DFT results

compound; space group; case; method; remark; calculated bandgap energy [eV]; experiment
ZnSe; I4/mmm; -; r²SCAN+rVV10; -; 0.0; ZnSe (F-43m): band gap = 2.67 eV (300 K, direct)
MgNiGa5; P4/mmm; -; r²SCAN; -; 0.0; -
SnGe3Se3Te; Pm; -1.2% biaxial strain in the (001) plane; rev-vdW-DF2; -; 0.3; -
SrScAg2Ga2; P-3m1; +0.75% uniaxial strain along [0001]; HSE06; -; 0.0; -
ordered NaBr0.5I0.5; R-3m; -; WC; -; 3.4; -
MgGeO3; P21/m; at 3 GPa; DD-RSH-CAM; -; 7.4; MgGeO3 (Pbca) at ambient pressure: optical gap = 5.68 eV (polycrystal, 295 K, diffuse reflectance)
Mn6C2O; P42/mnm; -; r²SCAN; -; 0.0; -
TiPt4S4Se6; P3m1; +6.75% shear strain between [1-100] and [0001]; GFN1-xTB (tight binding); doubtful: so small a gap may close between the k-points; 0.0; -
ordered Cd0.75Hg0.25S; R3m; +1% biaxial strain in the (11-20) plane; HSE06; -; 1.4; -
Ta2Co3NiSi4; P-4m2; on the lattice of Hf2Co3NiSi4; r²SCAN; doubtful: the cell isn't fully relaxed; 0.0; -
TaF3Cl; Pm-3m; -; PBEsol; -; 0.0; -
Au3Cu; Pm-3m; +2% biaxial strain in the (110) plane; HSE06; -; 0.0; unstrained Au3Cu (ordered L1_2, Pm-3m): band gap = 0 eV (metallic, no gap)
FePdAs; P4/nmm; on the lattice of FePdP; HSE12s; -; 0.0; -
ZnSnCl6; P312; -; HSE06; -; 2.6; -
Ag2HgSiOTe3; Cm; -; HSE06; -; 1.1; -
W2Co3PtNi2; Pmm2; -1.5% uniaxial strain along [001]; PBEsol; -; 0.0; -